ordered MgS₀.₂Te₀.₈ in R3m; SevenNet-l3i5 (machine-learned potential); volume 32.0 Å³/atom
MgZnTe2 in P1, Cm order with 58% unlike pairs; PBE; volume 31.8 Å³/atom
Pb2MnFeO6 in P4/mmm; PBEsol; volume 11.2 Å³/atom
ordered W₀.₅Mo₀.₅B₂ in R-3m; PET-OMAD-S (machine-learned potential); volume 9.0 Å³/atom
CaFeCoBi₂ in I-4m2; PET-OMat-S (machine-learned potential); volume 23.0 Å³/atom
CoNiI₄ in C2/m, +1% biaxial strain in the (100) plane; rev-vdW-DF2; volume 28.1 Å³/atom
full-Heusler TiFe₂Sn, +0.5% biaxial strain in the (001) plane; LAK; volume 14.1 Å³/atom [measured: unstrained TiFe2Sn (Fm-3m): volume = 14.01 Å³/atom (diffraction)]
gallium nitride; PET-OMat-S+D3(BJ) (machine-learned potential); volume 11.5 Å³/atom [measured: volume = 11.52 Å³/atom (diffraction)]
BeZn₃O₄ in Cm; MACE-MPA-0 (machine-learned potential); volume 10.9 Å³/atom
Ni₃Ag₃Sn₂ in Pm, +2.4% biaxial strain in the (001) plane; PET-OMat-S (machine-learned potential); volume 16.6 Å³/atom
beta-titanium; spline MEAM (force field); volume 17.5 Å³/atom [measured: volume = 17.68 Å³/atom (298 K, diffraction)]
PbMn₂GeO₆ in P4mm; rev-vdW-DF2; volume 11.8 Å³/atom
GeSi₁₃ in R3m; PET-OMat-S (machine-learned potential); volume 20.6 Å³/atom
CdSn3Zn2O6 in P4mm; r2SCAN+rVV10; volume 16.6 Å³/atom
ordered In₀.₂₅Ga₀.₇₅P in R3m, -1.2% uniaxial strain along [1-100]; GFN1-xTB (tight binding); volume 23.0 Å³/atom
PbCdS2 in P3m1; PBEsol; volume 29.1 Å³/atom
potassium oxide in Fm-3m; PBE; volume 22.6 Å³/atom [measured: volume = 22.22 Å³/atom (diffraction)]
ε-InSe in P-6m2; PBE+D3(BJ); volume 29.3 Å³/atom
LaAlSc₂O₆ in P3m1; PBE; volume 12.0 Å³/atom
PtFe in R-3m; PBEsol; volume 13.5 Å³/atom [measured: PtFe (P4/mmm): volume = 13.80 Å³/atom (diffraction)]
CoAuSn₈ in C222; SevenNet-0 (machine-learned potential); volume 24.6 Å³/atom
cubic lead hafnate in Pm-3m, at 8 GPa; PBE; volume 13.8 Å³/atom [measured: PbHfO3 (Pbam) at ambient pressure: volume = 13.97 Å³/atom (diffraction)]
Sr₂TiSnO₆ in P4/mmm, at 8 GPa; PBE; volume 12.5 Å³/atom
RuCo₃Si₈ in Cmmm, -0.75% biaxial strain in the (001) plane; PBEsol; volume 13.0 Å³/atom
HfZrSi₂O₈ in Amm2, at 6 GPa; PET-OMat-S+D3(BJ) (machine-learned potential); volume 10.2 Å³/atom
NiBi2 in C2/m, -1.6% biaxial strain in the (001) plane; SevenNet-0 (machine-learned potential); volume 23.6 Å³/atom
GaVO4 in Cmmm, at 15 GPa; MACE-MPA-0 (machine-learned potential); volume 9.6 Å³/atom
PtIrSi₂ in Pmn2₁; PBE; volume 14.9 Å³/atom
MgCd₂O₃ in P3m1; PBEsol; volume 14.6 Å³/atom
HfZr2N3 in P2/m; r2SCAN; volume 11.9 Å³/atom
SrCuN in P6₃/mmc; PBEsol; volume 14.7 Å³/atom [measured: SrCuN (Pnma): volume = 17.92 Å³/atom (diffraction)]
Sc₂InAl₃Mg₃O₁₂ in Cm, +1% biaxial strain in the (001) plane; PET-OMat-S (machine-learned potential); volume 11.4 Å³/atom